Formula & Symmetry & Case & Theory & Remark & Result & lab value \\
\hline
TaSi2C3 & P3m1 & -2.4% biaxial strain in the (0001) plane, other dimensions held & rSCAN & - & DOS near E$_{F}$ (about ±0.4 eV) 0.198 states/eV per atom & - \\
tetragonal Si$_{2}$SrY$_{2}$ & P4mm & -1% uniaxial strain along [001] & B3LYP & doubtful: the step to a band edge, which was taken from another method's bands, may not hold here & computed bandgap energy 0.98 eV & - \\
KNbO3 & Pm-3m & - & DFT (PBEsol) & - & cell volume per atom 12.7 Å³/atom & KNbO3 (P4mm): volume = 12.98 Å³/atom (diffraction) \\
monoclinic CsCuH$_{2}$O$_{2}$ & C2 & - & DFT (PBEsol) & - & formation energy -0.98 eV per atom & - \\